{"formula": "Ca2PdSi", "sg": "P21/m", "xc": "revTPSS", "crystal density [g/cm^3]": 3.68, "total DOS at the Fermi energy [per eV per atom]": 0.49}
{"formula": "Sc₃RhC₄", "sg": "#12", "case": "compare: mixture", "xc": "DFT-LDA", "DFT-LDA atomic volume [Å³/atom]": 11.03, "LDA-calculated formation enthalpy ΔHf at 0 K [eV per atom]": -0.617, "experiment": "volume = 11.55 Å³/atom (diffraction)"}
{"formula": "Sr2SiO3Cl2", "sg": "I4/m", "xc": "HSE06 hybrid DFT", "calculated smallest direct band-gap energy Eg,dir [eV]": 6.69}
{"formula": "ScAlTe₃", "sg": "#36", "xc": "r²SCAN+rVV10", "crystal density [g/cm^3]": 4.81, "ΔE vs. competing phases [meV per atom]": 1, "cohesive energy of the solid [eV per atom]": 4.08}
{"formula": "NaLaO₂", "sg": "#166", "xc": "HSE06 hybrid DFT", "volume per atom [Å³/atom]": 16.1}
{"formula": "PdCdSb", "sg": "F-43m", "xc": "r2SCAN meta-GGA", "volume per atom [Å³/atom]": 21.9}
{"formula": "YMg₂Fe₉", "sg": "#166", "xc": "r2SCAN meta-GGA", "maximum local magnetic moment [Bohr magnetons]": 2.77, "volume magnetization μ0M [T]": 1.46, "Fermi-level spin polarization magnitude [%]": 61, "ferromagnetic stabilization energy relative to the lowest competing magnetic order [meV per magnetic atom]": 15}
{"formula": "NbNi3", "sg": "Pmmn", "xc": "isotropic Eliashberg theory in PBEsol", "isotropic Eliashberg Tc [K]": 0.0}
{"formula": "V₈Ga", "sg": "#139", "xc": "r2SCAN meta-GGA", "ΔEf [eV per atom]": -0.10}
{"formula": "RaBa₃N₂F₂", "sg": "#8", "xc": "r2SCAN meta-GGA", "volume per atom [Å³/atom]": 23.5}
{"formula": "IrSb2", "sg": "P21/c", "xc": "r2SCAN meta-GGA", "modulus of rigidity [GPa]": 82, "E [GPa]": 204}
{"formula": "YOs₂", "sg": "#227", "xc": "r2SCAN meta-GGA", "magnetization M [μB per atom]": 0.00}
{"formula": "Fe₃Co₇", "sg": "#12", "xc": "r2SCAN meta-GGA", "modulus of rigidity [GPa]": 109, "E [GPa]": 277}
{"formula": "Li₂BaTe₂", "sg": "#164", "xc": "r2SCAN meta-GGA", "ΔEf [eV per atom]": -1.55}
{"formula": "HfMoSi", "sg": "Pnma", "case": "(102) surface", "xc": "r2SCAN meta-GGA", "surface formation energy [J/m^2]": 2.71}
{"formula": "MgMnO₃", "sg": "#148", "xc": "r2SCAN meta-GGA", "maximum local magnetic moment [Bohr magnetons]": 2.50, "volume magnetization μ0M [T]": 0.00, "ferromagnetic stabilization energy relative to the lowest competing magnetic order [meV per magnetic atom]": -2, "experiment": "ordered moment = 2.527 μB (for Mn, 3 K, powder neutron diffraction)"}
{"formula": "Cr₂F₅", "sg": "#15", "xc": "r2SCAN meta-GGA", "bulk modulus K [GPa]": 48}
{"formula": "Hg₂Mo₂O₇", "sg": "#13", "xc": "r²SCAN+U", "bulk modulus K [GPa]": 56}
{"formula": "In₂AlN₃", "sg": "#36", "xc": "derived from G₀W₀@HSE06", "Eg(G0W0) − Eg(HSE06) [eV]": 0.46}
{"formula": "CsK2AlO3", "sg": "C2/m", "case": "(010) surface", "xc": "r2SCAN meta-GGA", "surface formation energy [J/m^2]": 0.44}
{"formula": "Pd₂Se", "sg": "#62", "xc": "r2SCAN meta-GGA", "modulus of rigidity [GPa]": 16, "E [GPa]": 46}
{"formula": "BaPd₃P₂", "sg": "#12", "xc": "r²SCANh", "crystal density [g/cm^3]": 7.82, "ΔE vs. competing phases [meV per atom]": 61}
{"formula": "HfZr3Se6", "sg": "C2/m", "xc": "r2SCAN meta-GGA", "volume per atom [Å³/atom]": 23.1}
{"formula": "Nd₂MnGa₆", "sg": "#225", "xc": "r2SCAN meta-GGA", "modulus of rigidity [GPa]": 48, "E [GPa]": 119}